Simulation summary

compound & symmetry & case & method & remark & result & lab value \\
\hline
TaPt5 & C2/m & +1.5% biaxial strain in the (001) plane & r2SCAN meta-GGA & without LO-TO splitting & ω$_{max}$(Γ) 176 cm^-1 & - \\
TaMoAuPt & Pmmm & - & r2SCAN+rVV10 & - & mean atomic volume 16 Å³ per atom & - \\
monoclinic arsenic tritelluride & - & - & HSE06+D3(BJ) & - & mean atomic volume 26 Å³ per atom & volume 28.47 Å³/atom (diffraction) \\
rhombohedral ZrBi$_{2}$CaO$_{6}$ & R3 & at 4.5 GPa & HSE06 hybrid DFT & - & calculated minimum direct band gap 4.359 eV & - \\
tetragonal AuNbTiHf & P4mm & - & DFT (PBEsol) & - & lattice constant a 3.320 Å; lattice constant c 6.456 Å; density 12.05 g/cm³; mean NN distance 2.816 Å & - \\
tetragonal Li$_{2}$RbCsS$_{2}$ & P4mm & - & DFT (PBEsol) & - & E$_{f}$ -1.2 eV per atom & - \\
cubic RhHf$_{3}$ & Fm$\bar{3}$m & - & HSE06 hybrid DFT & - & K$_{0}$ 136 GPa & - \\
triclinic AlCuAgTe$_{3}$ & P1 & - & r2SCAN meta-GGA & - & density 5.625 g/cm³; mean NN distance 2.599 Å; lattice constant a 4.194 Å; length of lattice vector b 6.289 Å; lattice constant c 7.516 Å; average Cu-site bond length (4 nearest neighbors) 2.557 Å & - \\
rhombohedral ZnMg$_{4}$S$_{5}$ & R3m & - & TM & doubtful: it includes the strain energy of another functional's geometry & E$_{f}$ -1.3 eV per atom & - \\
cubic Ti$_{2}$TaZr & Fm$\bar{3}$m & - & PBEsol+DMFT & - & largest screened d-shell local moment in the paramagnetic phase 0.384 μ_B; max. d-shell μ$_{inst}$ 1.678 μ_B; quasiparticle mass renormalization 1.214 & - \\
hexagonal InCaAsO & P6$_{3}$mc & - & r2SCAN+D3(BJ)-ATM & - & min. optical phonon freq. at Γ (imag. as negative) 51.30 cm^-1; mean high-frequency relative permittivity 7.018; mean long-wavelength refractive index 2.649 & - \\
YZrAl4 & F-43m & - & SOGGA & - & calculated E$_{gap}$ 0.0 eV & - \\
InGa2AsSb2 & P3m1 & -2.4% biaxial strain in the (0001) plane & r2SCAN meta-GGA & - & lattice constant a 4.229 Å; lattice constant c 10.80 Å; density 5.684 g/cm³; mean NN distance 2.598 Å; shortest As–X distance (X in the first shell) 2.550 Å; longest As–neighbour distance in the first coordination sphere 2.633 Å & - \\
CsCuSe & Cmcm & +1.2% uniaxial strain along [100] & PBE0+SOC & - & min. optical phonon freq. at Γ (imag. as negative) 22.50 cm^-1 & - \\
tetragonal AgY$_{2}$Mg & P4/mmm & - & DFT-LDA & without LO-TO splitting & ω$_{max}$(Γ) 244 cm^-1 & - \\
monoclinic V$_{4}$Nb$_{2}$N$_{3}$ & C2 & - & HSE06 hybrid DFT & - & K$_{0}$ 294 GPa & - \\